Simulation summary

When Ti3Au2C2 in R-3m is calculated with r²SCAN, the volume per atom is 13 Å^3/atom. When Heusler ScAu₂Al is calculated with linear response in r2SCAN, the electron-phonon coupling parameter λel-ph is 1.39. Measurements on it find an electron–phonon coupling constant of 0.77 (by McMillan's formula, inverted McMillan formula from Tc and the Debye temperature). We ran HSE on Sr₂ScAsS₂ in I4/mmm, No. 139 and found that its enthalpy of formation is -1.9 eV/atom. When MgGa2S4 in I-42m is calculated with r2SCAN+rVV10, the mass density is 3.21 g/cm^3, the ΔE vs. competing phases is 28 meV/atom and the cohesive energy per atom is 3.94 eV/atom.